DFT results

Crystal	Space group	Case	Functional	Remark	Result	experimental value
Cu2CdSiS2Te2	Fmm2	at 2 GPa	DFT-HSE06	-	calculated VBM–CBM gap 1.24 eV	-
hexagonal diamond elemental silicon	P6<sub>3</sub>/mmc	-1% uniaxial strain parallel to [0001]	PET-MAD-S 1.6 (machine-learned potential)	-	E<sub>strained</sub> − E<sub>unstrained</sub> 1.111 meV/atom; uniaxial stress σ (positive in tension) -1.802 GPa	-
orthorhombic diantimony pentaselenide	Fdd2	-	DFT-PBEsol	-	formation energy -0.03 eV/atom	-
B4 magnesium selenide	-	(10-10)-plane biaxial strain: +2.4%	PET-MAD-S 1.6 (machine-learned potential)	-	E<sub>strained</sub> − E<sub>unstrained</sub> 6.717 meV/atom; average in-plane stress (tensile positive) 1.654 GPa	-
tetragonal InAl<sub>2</sub>P<sub>3</sub>	I-4m2	+2% uniaxial strain parallel to [001]	DFT-PBEsol	-	E<sub>strained</sub> − E<sub>unstrained</sub> 1.954 meV/atom; uniaxial stress σ (positive in tension) 1.483 GPa	-
Ti2RhPtGe2	P-6m2	-	rev-vdW-DF2	-	formation energy -0.73 eV/atom	-
tetragonal ordered Cs<sub>0.5</sub>Na<sub>0.5</sub>MgSb<sub>0.25</sub>As<sub>0.75</sub>	I4mm	(001)-plane biaxial strain: -3.6%	WC	-	E<sub>strained</sub> − E<sub>unstrained</sub> 15.44 meV/atom; average in-plane stress (tensile positive) -2.433 GPa	-
hexagonal indium sesquioxide	P6<sub>3</sub>/mmc	-	BLYP	without LO-TO splitting	highest optical phonon frequency at Γ 549 cm-1	In2O3 (cubic bixbyite, Ia-3): highest zone-centre phonon = 636.2 cm⁻¹ (single crystal, 10 K, Raman spectroscopy)
cubic MnIn	Pm-3m	-	DFT-HSE06	not the ground state	near-Fermi-level density of states (DOS, window half-width ≈ 0.2 eV) 0.408 states/eV per atom; spin polarisation of the electronic states near the Fermi level -14.69 %; largest single-site spin moment (m<sub>max</sub>) 4.499 Bohr magnetons	-
triclinic ZnIn<sub>2</sub>S<sub>2</sub>Se<sub>2</sub>	P1	-	PBEsol+D3	-	formation energy -0.71 eV/atom	-
MgCu2SnSe4	P-42m	-	MS-PBEl	-	volume 24.3 Å3/atom	-
Nb2Ga	I4/mmm	-	DFT-r2SCAN	-	formation energy -0.24 eV/atom	-
triclinic Sb<sub>3</sub>AsN<sub>4</sub>O<sub>4</sub>	P1	-	DFT-r2SCAN	-	mass density 4.143 g cm⁻³; ⟨d<sub>NN</sub>⟩ 1.850 Å; cell length a 5.371 Å; cell parameter along the b axis 5.395 Å; lattice parameter c 7.781 Å; mean interatomic distance between antimony and its 4 nearest neighbouring atoms 1.934 Å	-
tetragonal Sr<sub>4</sub>Ti<sub>3</sub>O<sub>10</sub>	I4/mmm	(001)-plane biaxial strain: -0.5%	DFT-PBEsol	without LO-TO splitting	highest optical phonon frequency at Γ 724 cm-1	-
Ca2Os2Ge2C	C2/m	-	HISS	-	near-Fermi-level density of states (DOS, window half-width ≈ 0.2 eV) 0.244 states/eV per atom	-
monoclinic Ba<sub>3</sub>Sr<sub>3</sub>As<sub>2</sub>PBr<sub>3</sub>	Cm	-	DFT-r2SCAN	-	formation energy -1.90 eV/atom	-
tetragonal ZrAlGa<sub>2</sub>	P4/mmm	at the lattice parameters of ZrZnGa<sub>2</sub>	DFT-r2SCAN	without LO-TO splitting	highest optical phonon frequency at Γ 310 cm-1	-
BeAg₂TiS₄	I4̄2m	-3% uniaxial deformation along [100], cell otherwise fixed	DFT-PBEsol	-	calculated VBM–CBM gap 0.87 eV	-
tetragonal LaTiZnGe<sub>2</sub>	I-4m2	-	DFT-r2SCAN	-	net spin moment 0.15 μB per atom	-
rhombohedral Ga<sub>4</sub>AlBN<sub>6</sub>	R3	+2% uniaxial strain parallel to [0001]	DFT-PBEsol	-	E<sub>strained</sub> − E<sub>unstrained</sub> 4.592 meV/atom; uniaxial stress σ (positive in tension) 7.250 GPa	-
Li₂ZnGeS₂Se₂	C2	-	DFT-r2SCAN	-	softest optical mode frequency at q = 0 (negative if unstable) 85.59 cm-1; mean electronic dielectric constant ε<sub>∞</sub> 5.139; direction-averaged n(0) 2.267	-
Rb2Au2Se3S	Amm2	-	DFT-r2SCAN	-	volume 29.2 Å3/atom	-
rhombohedral TaHfC<sub>2</sub>	R3m	-	DFT-PBEsol	-	Debye temperature Θ<sub>D</sub> from the average sound velocity 501.8 K	-
orthorhombic Mn<sub>4</sub>TlAl	Cmmm	-	PET-OMat-S (machine-learned potential)	without LO-TO splitting	highest optical phonon frequency at Γ 340 cm-1	-
orthorhombic ordered Zr<sub>0.5</sub>Ti<sub>1.5</sub>N	Imma	under 4 GPa pressure	DFT-PBEsol	without LO-TO splitting	highest optical phonon frequency at Γ 654 cm-1	-
orthorhombic WMoRu<sub>3</sub>Ir<sub>3</sub>	Amm2	-	DFT-PBEsol	-	formation energy -0.28 eV/atom	-
tetragonal Cu<sub>4</sub>ZrS<sub>4</sub>	I-42m	(110)-plane biaxial strain: +0.8%	DFT-PBEsol	-	volume 18.0 Å3/atom	-
monoclinic dicopper tin trisulfide	-	under 6 GPa pressure	PET-MAD-S 1.6 (machine-learned potential)	without LO-TO splitting	highest optical phonon frequency at Γ 386 cm-1	-
orthorhombic TiSnSe<sub>4</sub>	P222<sub>1</sub>	-	AM05	-	calculated lowest direct band-gap energy E<sub>dir</sub> 1.159 eV	-
LaGeN2F	Cmcm	-	DFT-HSE06	-	volume 15.8 Å3/atom	-
rhombohedral In<sub>2</sub>HfN<sub>2</sub>	R-3m	-	rVV10	without LO-TO splitting	highest optical phonon frequency at Γ 557 cm-1	-
tetragonal LaScGa<sub>2</sub>	P4/mmm	+0.5% uniaxial strain parallel to [001]	DFT-HSE06	-	softest optical mode frequency at q = 0 (negative if unstable) 85.40 cm-1	-